DFT results

## CdCu2GeS4(100) [#121], 13.6 Å film
HSE results
calculated electronic band gap: 1.57 eV
measured: bulk CdCu2GeS4 (Pmn21): band gap = 2.04 eV (powder, external quantum efficiency edge)

## Ti3HfC2N2(110) [#99], 10.9 Å film
HSE results
calculated electronic band gap: 0.00 eV

## B-Ta2O5(001) [#15], 5.4 Å film
HSE results
calculated electronic band gap: 4.22 eV
measured: bulk Ta2O5 (Amm2): band gap = 4.0 eV (powder, diffuse reflectance)

## AlPd4YMg2(11-20) [#166], 6.8 Å film
HSE results
calculated electronic band gap: 0.00 eV

## Cd5SSe4(100) [#82], 4.8 Å film
HISS results
calculated electronic band gap: 2.87 eV

## YTlSeTe [P-6m2], (11-20) surface, 4.2 Å film
HSE results
calculated electronic band gap: 2.92 eV

## LiMnF4 [P21/c]
HSEsol results
calculated electronic band gap: 3.87 eV

## Mo4WNb(010) [#35], 4.5 Å film
HSE results
calculated electronic band gap: 0.00 eV

## Li2S [P63/mmc]
HSE06@PBE results
calculated electronic band gap: 4.08 eV

## SrTa2O6 [P-31m], (10-11) surface, 10.4 Å film
HSE results
calculated electronic band gap: 5.99 eV
measured: bulk SrTa2O6 (orthorhombic, Pnma): band gap = 4.4 eV

## SrO2 [Immm], (100) surface, 6.3 Å film
HISS results
calculated electronic band gap: 3.73 eV

## InRu3Sc2(100) [#65], 6.6 Å film
MS-B86bl results
calculated electronic band gap: 0.00 eV

## ZnCd2S3 [#9]
HSE results
calculated electronic band gap: 2.40 eV

## Al4PAs2Sb(100) [#121], 8.6 Å film
HSE results
calculated electronic band gap: 0.54 eV

## AlCuCa(100) [#62], 10.5 Å film
HSE results
calculated electronic band gap: 0.00 eV

## PdNiZnIn [F-43m], (110) surface, 8.7 Å film
HSE results
calculated electronic band gap: 0.00 eV

## Al2Zn4Sc3(010) [#12], 4.3 Å film
r²SCAN results
calculated electronic band gap: 0.00 eV

## CuLaBaS3(010) [#11], 4.1 Å film
HSE12s results
calculated electronic band gap: 2.80 eV

## Ga2PAs, (110) film, about 10 Å thick, with Sb for the outermost As
HISS results
calculated electronic band gap: 1.36 eV

## Cu4AgLi3Ba4As8 [#121]
r2SCAN+SOC results
calculated electronic band gap: 0.00 eV

## Hf5CN4(100) [#12], 9.2 Å film
HSEsol results
calculated electronic band gap: 0.00 eV

## Al3GaInAs5 [#8]
HSE results
calculated electronic band gap: 1.89 eV

## FrRb2TaTe4 [I-42m], (100) surface, 8.7 Å film
HISS results
calculated electronic band gap: 2.33 eV

## MgLa4Ag2Zn [C2/m]
HSE results
calculated electronic band gap: 0.00 eV

## PdCuIr2 [#22]
r2SCAN+SOC results
calculated electronic band gap: 0.00 eV

## YHfIr2 [P4/mmm], (110) surface, 9.1 Å film
HSE results
calculated electronic band gap: 0.00 eV

## Ga2TeS [#12], freestanding sheet, 1 layer
DFT-LDA results
calculated electronic band gap: 1.28 eV

## Pt2Cu [Pnma]
HSE results
calculated electronic band gap: 0.00 eV

## CuMgAs(11-20) [#156], 6.2 Å film
r2SCAN+D3(BJ) results
calculated electronic band gap: 0.42 eV

## AlAu4 [#198]
N12 results
calculated electronic band gap: 0.00 eV
measured: band gap = 0 eV (a metal, no gap)

## MgLiKO2(110) [#12], 9.5 Å film
r²SCAN results
calculated electronic band gap: 2.42 eV

## C14 Zn2Ti(10-10) [#194], 13.0 Å film
HSE results
calculated electronic band gap: 0.00 eV